Calculated properties

Calculations on emplectite (BiCuS2) with DFT (PBE) yield a density of 6.20 g/cm³, an energy above competing phases of -9 meV/atom and a cohesive energy of 3.33 eV/atom. As measured, BiCuS2 (Pnma) has a density of 6.38 g/cm³ (emplectite, 298 K). With DFT (r2SCAN), we obtain for ilmenite NiTiO3 a net magnetic moment of 0.00 μB per atom. In experiments on it, the saturation moment per atom is 0.446 μB (in a saturating field, 1.5 K, pulsed-field magnetisation).